Calculated properties

Crystal  Symmetry  System  Method  Remark  Result  lab value
(20-21) MnFe6 surface  P-6m2  -  r2SCAN  -  E_surf 2.03 J/m2  -
Li4CoFeS4  Cm  -  r2SCAN  -  net spin moment 0.00 μB/atom  -
(100) NbMoMnB2 surface  P4/mbm  -  r2SCAN  -  E_surf 3.04 J/m2  -
MnFe3In4O12  P-6m2  -  r2SCAN+U  -  net spin moment 0.00 μB/atom  -
CaAl2TaS6  P2/m  -  r2SCAN  -  maximum local magnetic moment 0.38 μ_B; magnetisation μ0M 0.00 T; energy change from FM to the most stable non-FM ordering -13 meV per magnetic atom  -
(30-31) Ni3AlSi2 surface  P6/mmm  spin polarization neglected  r2SCAN  -  WF 4.91 eV  -
Er4Fe2NiCuC4  P42/mmc  -  r2SCAN  -  current spin polarization along the optimal direction 75 %; maximal altermagnetic spin-splitting energy 0.82 eV; mean altermagnetic band splitting 0.163 eV; energy by which the lowest altermagnetic ordering is favored over its best non-AM competitor 15.4 meV per magnetic atom  -
NaMn2NS  P4mm  -  r2SCAN  -  compression modulus 50 GPa  -
AlCr3Te6  P-31m  -  r2SCAN  -  theoretical density 6.12 g/cm3; energy relative to competing phases 86 meV/atom; cohesive energy Ec 3.17 eV/atom; DOS at the Fermi level 0.45 per eV per atom  -
Y2MoFe3  P63/mmc  -  PBEsol  -  V/N 16.0 Å3/atom  -
CoNi5Si3  Pnma  -  r2SCAN  -  shear modulus G 83.6 GPa; elastic modulus (E) 222 GPa  -
Nb3Mn3ZnSi2  P-62m  -  r2SCAN  -  compression modulus 149 GPa  -
FeTiSiO5  Cc  -  r2SCAN+U  -  V/N 11.4 Å3/atom  -
Fe5PdSb4  Cm  -  r2SCAN  -  compression modulus 86 GPa  -
Lu2Mn3Ru  P63/mmc  -  r2SCAN  -  shear modulus G 44 GPa; elastic modulus (E) 111 GPa  -
K2O  Fd-3m  -  r2SCAN  -  V/N 31.1 Å3/atom  K2O (Fm-3m): volume = 22.22 Å³/atom (diffraction)
(101) CsCuHfS3 surface  Pnma  -  r2SCAN  -  E_surf 0.40 J/m2  -
Mg2MoSe3  P1  -  r2SCAN+rVV10  -  computed smallest direct band-gap energy Eg,dir 0.70 eV  -
CoPd11Tl12  Fmmm  double counting: fixed, bands: r2scan, kelvin: 600  r2SCAN+DMFT at 600 K with a fixed double counting, paramagnetic  -  DMFT gap in the paramagnetic phase 0.0 eV; m*/m_DFT from DMFT 1.18; Sommerfeld coefficient γ per formula unit from DMFT 40.0 mJ/(mol K²); largest PM-state long-lived site magnetic moment along one axis calculated with DMFT 0.68 μ_B; largest instantaneous local magnetic moment along one axis from DMFT 1.60 μ_B  -
Na2NbSe3  P63/mcm  -  r2SCAN  -  largest transfer integral within the frontier d-band manifold 0.208 eV; frontier d-level spread 0.03 eV; frontier d-band width W 1.35 eV; number of dimensions spanned by the strong hopping paths 2  -
beta-NaFeO2-type MgSiN2  -  -  diffusion Monte Carlo on cohesion (with LDA's fixed nodes)  -  atomisation energy per atom calculated with diffusion QMC 5.36 eV/atom  -
LiNiO2  I41/amd  -  r2SCAN+U  -  maximum local magnetic moment 0.98 μ_B; magnetisation μ0M 0.00 T; energy change from FM to the most stable non-FM ordering -7 meV per magnetic atom  -
Fe3(PO4)(OH)6·3H2O  C2/m  -  r2SCAN+U+rVV10  the magnetic order is undecided  net spin moment 0.00 μB/atom  -
(20-21) hexagonal NiSb surface  -  spin polarization neglected  r2SCAN  -  E_surf 0.89 J/m2  -